HSE06 predicts that CuInSSe (I2₁2₁2₁) (-2.25% [001] uniaxial strain, lateral dimensions fixed) has a computed E_g (direct) of 1.087 eV, an elastic strain energy of 3.144 meV/atom and a uniaxial tensile stress (negative in compression) of -1.954 GPa. In the lab, unstrained CuInSSe (alloy, I-42d) shows a band gap of 1.2 eV.
vdW-DF2 gives HgSbP (P3m1) an atomic volume of 35.5 Å^3/atom.
r²SCAN predicts that Zr₄S₇Te (R3m) (with the lattice vectors of Sn₄S₇Te) has a computed band gap of 0.40 eV.
PBEsol predicts that Al2SnSe (I-42d) (remark: doubtful) has an average ε_∞ of 13.68 and a static refractive index n(0) averaged over directions of 3.699.
HSE06 predicts that Ti₂Pt₂Ni₂InAl (P-4m2) (uniaxial strain ∥ [001]: +1%) has an atomic volume of 14.6 Å^3/atom.
PET-MAD-S 1.6 (machine-learned potential) predicts that CaHfV₂O₈ (I-4m2) (remark: without LO-TO splitting) has a highest phonon wavenumber at q = 0 (without LO–TO splitting) of 920 cm⁻¹.
PBEsol gives Ti2Sn2Te3SSe4 (P1) (+2.4% shear strain between [010] and [001]) an elastic strain energy of 0.512 meV/atom and a shearing stress (τ) of 0.226 GPa.
r²SCAN gives Ti₃MoC₄ (R-3m) an atomic volume of 10.2 Å^3/atom.
r²SCAN+SOC gives Ga₇PBi₆ (I-4m2) a density of states within about 0.4 eV of the Fermi energy of 0.111 states/eV per atom.
r²SCAN+D4 predicts that GaAl2As2Sb (Imm2) (+1.2% biaxial strain in the (010) plane) has an atomic volume of 25.0 Å^3/atom.
PBEsol gives KCaSb (P4/nmm) an elastic-constant Debye temperature T_D of 181.8 K.
PET-OMat-S (machine-learned potential) gives Ta2NbSi2 (P4/mbm) an elastic-constant Debye temperature T_D of 391.7 K.
r²SCAN+D3(BJ) gives NaO₂Cl (C2/c) (+1% [001] uniaxial strain, lateral dimensions fixed) (remark: without LO-TO splitting) a highest phonon wavenumber at q = 0 (without LO–TO splitting) of 842 cm⁻¹.
HSE06 gives Cs₃AuIBr (Imm2) a computed band gap of 3.77 eV.
r²SCANh predicts that BeS (P4/nmm) has a computed band gap of 4.32 eV. When BeS (F-43m) is measured, the band gap is 5.5 eV.
LDA predicts that LaCoH₆ (R-3m) has a Hill shear modulus of 53.40 GPa, a Young's modulus E in the Hill approximation of 131.6 GPa, a single-crystal elastic constant C11 of 172.2 GPa, a single-crystal elastic constant C12 of 44.61 GPa and a single-crystal elastic constant C13 of 45.91 GPa.
vdW-DF-cx gives full-Heusler VRu₂Si (remark: not the ground state) a density of states within about 0.2 eV of the Fermi energy of 0.904 states/eV per atom, a mean magnitude of the group velocity on the Fermi surface of 1.904 10⁵ m/s, a spin polarization near E_F of 70.54 % and a maximum atom-resolved spin moment of 0.796 μB.
LDA predicts that CrRh₂ (Cmcm) has a density of states within about 0.2 eV of the Fermi energy of 0.886 states/eV per atom.
LDA gives HfPd5 (Cmmm) an atomic volume of 14.8 Å^3/atom.
r²SCAN predicts that Y₃Fe₂Mg (P4/mmm) (remark: doubtful: it relaxed to a cell whose proportions differ from the given one's by over 8%) has a lowest zone-centre optic mode frequency (negative when imaginary) of 67.87 cm⁻¹.
r²SCAN predicts that CuGaBr4 (I-4) (on the lattice of CuAlBr4) has an average distance from each atom to its closest neighbor of 2.370 angstrom and an average distance from the Ga site to its 4 nearest neighbors of 2.355 angstrom.
PET-OMAD-S (machine-learned potential) gives TiSiC₂ (P-4m2) a single-crystal elastic constant C44 of 42.40 GPa, an isotropic Poisson ratio (VRH) of 0.358, a longitudinal sound speed in the polycrystalline material of 8.572 km/s, a v_t (polycrystal) of 4.035 km/s and an elastic-constant Debye temperature T_D of 596.4 K.
LDA predicts that Ti3C2N (P-3m1) has a density of states within about 0.2 eV of the Fermi energy of 0.237 states/eV per atom.
PBEsol gives Rb₂MgH₄ (I4/mmm) a formation enthalpy of -0.27 eV/atom.